crystal & space group & measured & theory & remark & result \\
\hline
ureyite (NaCrSi$_{2}$O$_{6}$) & - & - & r2SCAN+U & - & total magnetic moment per atom 0.3 Bohr magnetons per atom \\
Be$_{2}$(BO$_{3}$)(OH) & Pbca, no. 61 & a = 4.436, b = 9.654, c = 12.347 Å (diffraction, on the paper's own axes) & r2SCANh & - & lattice parameter along the a axis 4.417 Å; cell parameter along the b axis 9.742 Å; length of lattice vector c 12.126 Å \\
L12 PdCu$_{3}$ & Pm-3m, no. 221 & volume = 12.56 Å³/atom (diffraction) & r2SCAN-L & - & V/N 13 Å³ per atom \\
YAl$_{2}$ & Fd-3m, no. 227 & C11 = 171 GPa & vdW-DF-cx & - & polycrystalline shear modulus G 64.3 GPa; polycrystalline Young's modulus E 154 GPa; Poisson coefficient ν in the isotropic approximation 0.194; elastic tensor component C$_{11}$ 181 GPa; elastic tensor component C$_{12}$ 35.0 GPa; elastic tensor component C$_{13}$ 35.0 GPa \\
B1 RbCl & - & shear modulus = 7.8 GPa, Young's modulus = 19.73 GPa (NaCl structure, polycrystal, 298 K, Voigt-Reuss-Hill average of single-crystal constants, from single-crystal elastic constants), Poisson's ratio = 0.29 (cubic, 293 K, polycrystalline average calculated from single-crystal elastic data), C11 = 36.53 GPa (300 K), C12 = 6.12 GPa (cubic, single crystal, 300 K) & HSEsol & - & polycrystalline shear modulus G 8.66 GPa; polycrystalline Young's modulus E 22.2 GPa; Poisson coefficient ν in the isotropic approximation 0.283; elastic tensor component C$_{11}$ 40.2 GPa; elastic tensor component C$_{12}$ 5.6 GPa; elastic tensor component C$_{13}$ 5.6 GPa \\
Ag$_{2}$WO$_{4}$ & Pnn2, no. 34 & - & r2SCAN+D4 & the highest polar mode's & TO phonon wavenumber at the Brillouin zone centre 889 cm⁻¹ \\
orthorhombic ZnSiN$_{2}$ & Pna2$_{1}$, no. 33 & - & B3LYP & - & computed electronic band gap 5.1 eV \\
SrFe$_{12}$O$_{19}$ & P6$_{3}$/mmc, no. 194 & saturation moment per atom = 0.644 μB (M-type hexagonal ferrite (magnetoplumbite), 0 K) & BLYP & in its own antiferromagnetic order & total magnetic moment per atom 0.0 Bohr magnetons per atom \\
YNi$_{2}$B$_{2}$C & I4/mmm, no. 139 & C11 = 284 GPa (300 K, time of flight), C12 = 145 GPa (300 K, time of flight), C13 = 125 GPa (300 K, ultrasound) & PBE0 & - & polycrystalline shear modulus G 77.4 GPa; polycrystalline Young's modulus E 205 GPa; Poisson coefficient ν in the isotropic approximation 0.325; elastic tensor component C$_{11}$ 295 GPa; elastic tensor component C$_{12}$ 150 GPa; elastic tensor component C$_{13}$ 154 GPa \\
CrOCl & Pmmn, no. 59 & band gap = 2.8 eV (bulk) & MS2 & - & computed electronic band gap 2.5 eV \\
Ta & Im-3m & volume = 18.06 Å³/atom (diffraction) & revPBE+D3 & - & V/N 18 Å³ per atom \\
FeSi$_{2}$ & Cmce, no. 64 & - & PBE+D3 & - & Fe spin moment 0.00 μB \\